First-principles data

GGA-PBEsol predicts that Cu2CdO3 (space group #59) has an electronic density of states near the Fermi level (within about 0.4 eV) of 0.292 states/eV per atom and a maximum zone-centre vibrational frequency of the computational cell of 571.2 1/cm. GFN1-xTB (tight binding) gives ZrS3 (zirconium trisulfide) (space group #11) (-2% uniaxial strain along [100]) (remark: doubtful: it relaxed to a cell whose proportions differ from the given one's by over 8%) a total energy per atom referenced to zero strain of 2.756 meV atom⁻¹ and a uniaxial stress σ (positive in tension) of -2.487 GPa. r²SCAN predicts that In4AsBi3 (space group #215) has a lowest zone-center optical phonon frequency (negative if imaginary) of 27.83 1/cm. LDA gives CdGa2SiAs4 (space group I-42m) a CBM effective mass of 0.03 m0. r²SCAN gives Ba2TiSnO6 (space group Fm-3m) (at 1.5 GPa) (remark: without LO-TO splitting) a top zone-centre optical mode of 768 1/cm. HISS gives TiSeTe (space group P-3m1) (on the lattice of HfSeTe) (remark: doubtful) an electronic density of states near the Fermi level (within about 0.2 eV) of 0.247 states/eV per atom. As measured, unstrained V3Ge (Pm-3n) has a volume of 13.55 Å³/atom (diffraction). GGA-PBEsol predicts that A15 V3Ge (space group #223) (-1.2% uniaxial strain along [110]) has a volume of 13.0 Å^3/atom. GGA-PBEsol predicts that Ga2CaSiP3N (space group #8) has a bulk modulus B of 78 GPa. GGA-PBEsol predicts that hexagonal niobium disilicide has an electronic density of states near the Fermi level (within about 0.2 eV) of 0.388 states/eV per atom. PBE0+SOC gives Ga7Sb5As2 (space group #160) a volume of 27.1 Å^3/atom. Experimentally, TaN (phase not stated) has a formation enthalpy of -250.8 kJ/mol (298.15 K). HSE predicts that epsilon-tantalum nitride (space group #189) has an E_form of -1.31 eV per atom. r²SCAN gives Ni9CdIn2 (space group P-3m1) a computed energy gap of 0.00 eV. LDA gives Ga2AgLiTe4 (space group #82) (+3.6% uniaxial strain along [110], other dimensions held) a computed energy gap of 0.77 eV. GGA-PBEsol gives MgAg2SiSe4 (space group I-4) an elastic tensor component C33 of 67.59 GPa, an elastic tensor component C44 of 18.81 GPa, a ν_VRH of 0.378, a longitudinal sound velocity vl (polycrystalline) of 3.921 km s⁻¹, a transverse wave speed cT in a polycrystalline solid of 1.737 km s⁻¹ and a Debye temperature from elastic constants of 200.9 K. r²SCAN gives BeMgGe2As4 (space group #82) a lowest zone-center optical phonon frequency (negative if imaginary) of 87.43 1/cm. MACE-MPA-0 (machine-learned potential) predicts that ZnCuIrCa (space group #160) has a volume of 20.1 Å^3/atom. HSE gives AuZr2C (space group #194) an electronic density of states near the Fermi level (within about 0.2 eV) of 0.736 states/eV per atom. HSE gives ordered HgSe0.5Te0.5 (space group #122) an E_form of -0.29 eV per atom. r²SCAN+D4 predicts that ordered Ba0.8Sr0.2O (space group #87) has an E_form of -2.83 eV per atom. PET-MAD-S 1.6 (machine-learned potential) predicts that ScBaS2F (space group #123) has a shear modulus (VRH average) of 48.20 GPa, an isotropic Young's modulus in the Voigt–Reuss–Hill (VRH) scheme of 118.5 GPa, an elastic tensor component C11 of 150.3 GPa, an elastic tensor component C12 of 34.06 GPa, an elastic tensor component C13 of 30.86 GPa and an elastic tensor component C33 of 165.2 GPa. GGA-PBEsol predicts that In3Ga2Bi5 (space group R3m) has a lowest zone-center optical phonon frequency (negative if imaginary) of 18.35 1/cm. LDA gives C2Cl4S2 (space group P21/c) a lowest zone-center optical phonon frequency (negative if imaginary) of 11.77 1/cm. HSE06+D3 predicts that In2TeS4 (space group #12) (-0.75% biaxial strain in the (001) plane) has a volume of 27.1 Å^3/atom. HSE gives MgPb4S3Se2 (space group #107) a computed direct band gap of 1.202 eV. r²SCAN gives Cr7Mn (space group #139) (remark: doubtful) a volume of 13.2 Å^3/atom. GGA-PBEsol predicts that LiBaN (space group P42/mmc) (on the lattice of LiSrN) has a lowest zone-center optical phonon frequency (negative if imaginary) of 51.83 1/cm. SOGGA predicts that ZrMo2CN2 (space group Imm2) has an electronic density of states near the Fermi level (within about 0.2 eV) of 0.397 states/eV per atom. r²SCAN+D4 predicts that Bi4AsPSe3S (space group #8) (remark: doubtful: it includes the strain energy of another functional's geometry) has an enthalpy of mixing ΔH_mix from the Cm end members Bi4As2Se3S and Bi4P2Se3S of 4.144 meV atom⁻¹. PET-OMat-S (machine-learned potential) predicts that GaAl3N4 (space group R-3m) (-0.75% uniaxial strain along [1-100]) has a volume of 8.7 Å^3/atom. GGA-PBEsol gives InNaRb2Br4 (space group #10) a static relative permittivity of 9.5. GGA-PBEsol predicts that AgLuMg2 (space group #216) has a volume of 20.8 Å^3/atom. GGA-PBEsol gives SnPb3O6 (space group #148) a volume of 14.4 Å^3/atom.